Calculated properties

Compound, Space group, Case, Method, Remark, Computed lowest direct bandgap [eV], experimental value
MgSiN2, R3m, +1.5% biaxial strain in the (0001) plane, SCAN, -, 1.924, "MgSiN2 (Pna21): smallest direct gap 6.35 eV (film, optical transmittance)"
barium lead zirconium oxide BaPbZr₂O₆, #123, -, HSE06@PBE, -, 4.867, -
Ga3PO7, R3m, -, HSE06, -, 5.377, -
copper bismuth sulfide CuBiS₂, #166, -, PBEsol, doubtful: the gap is so narrow that the bands may be crossed or inverted, 0.736, CuBiS2 (Pnma): band gap 1.65 eV (approximate value)
WSSe, #187, at the lattice parameters of ReSSe, HSE06, -, 1.741, "WSSe (alloy, P63/mmc): optical gap 1.77 eV (1 layer, micro-photoluminescence peak)"
lithium strontium gallium telluride Li₃SrGaTe₄, #215, -, LDA, -, 0.717, -
Al3NP2, C222, -, PBE0, "doubtful: the step to a band edge, which was taken from another method's bands, may not hold here", 1.741, -
WMoS₂Se₂, #156, "(0001)-plane biaxial strain: +1%, cell clamped out of plane", HSE06@PBE, -, 2.014, "WMoS2Se2 (alloy, P63/mmc): optical gap 1.74 eV (nanostructure, UV-Vis absorbance)"
tantalum vanadium oxide TaVO₅, #11, "[100], [010] shear strain component = +2.4%", PBE+D3(BJ), doubtful: the cell may not be fully relaxed, 2.096, -
lithium lanthanum gold oxide LiLa₄AuO₈, #65, +4.5% axial strain in the [001] direction, HSE06@PBE, -, 3.350, -
GeSi₃O₈, #71, at 6 GPa, PBE0@PBE, -, 6.943, -
Ge₂SiN₄, #9, -3% axial strain along [010] at fixed cross-section, PBEsol, -, 2.885, -